{"compound": "thoreaulite (Ta2SnO6)", "system": "-1% uniaxial strain along [010]", "method": "DFT-HSE06", "calculated minimum vertical band gap [eV]": 3.122, "strain-induced change in total energy [meV/atom]": 0.626, "axial stress under uniaxial loading (tensile positive) [GPa]": -1.544}
{"compound": "orthorhombic Sc2SbTe", "space_group": "Pmmn", "method": "PET-OMAD-S (machine-learned potential)", "lowest zone-center optical phonon frequency (negative if imaginary) [1/cm]": 62.45}
{"compound": "orthorhombic AlWN3", "space_group": "Pmc2_1", "method": "DFT-PBEsol", "volume per atom [Å^3/atom]": 12.4}
{"compound": "orthorhombic Ru6In5Sn", "space_group": "Cmmm", "method": "PET-OMat-S (machine-learned potential)", "lowest zone-center optical phonon frequency (negative if imaginary) [1/cm]": 64.90}
{"compound": "Mo6NiGa", "space_group": "Pm-3", "method": "DFT-r2SCAN", "enthalpy of formation [eV atom⁻¹]": -0.05}
{"compound": "tetragonal La4PSe3", "space_group": "I4/mmm", "system": "+0.75% biaxial strain in the (001) plane", "method": "DFT-HSE06", "calculated E_gap [eV]": 0.00}
{"compound": "monoclinic Sr2ZrIrO6", "space_group": "C2/m", "system": "at 6 GPa", "method": "MS-B86bl", "magnetic moment [μ_B/atom]": 0.10}
{"compound": "monoclinic BiTeSe3", "space_group": "P2_1/m", "system": "at 1.5 GPa", "method": "DFT-PBEsol", "average DOS within approximately ±0.2 eV of the Fermi level [states/eV per atom]": 0.349}
{"compound": "triclinic C6H4ClNO2", "space_group": "P1", "system": "at 4 GPa", "measured": "C6H4ClNO2 (P1) at ambient pressure: volume 11.08 Å³/atom (90 K, diffraction)", "method": "PET-OMat-S+D3(BJ) (machine-learned potential)", "volume per atom [Å^3/atom]": 9.2}
{"compound": "tetragonal BaSrCl4", "space_group": "P4/mmm", "method": "DFT-PBEsol", "calculated E_gap [eV]": 5.04}
{"compound": "dimorphite (tetraarsenic trisulfide)", "system": "+1% biaxial strain in the (001) plane, other dimensions held", "method": "mBEEF", "harmonic mean of the directional hole effective masses [m₀]": 2.136}
{"compound": "orthorhombic CsRbNa4As2", "space_group": "Pmm2", "method": "MACE-MPA-0 (machine-learned potential)", "enthalpy of formation [eV atom⁻¹]": -0.37}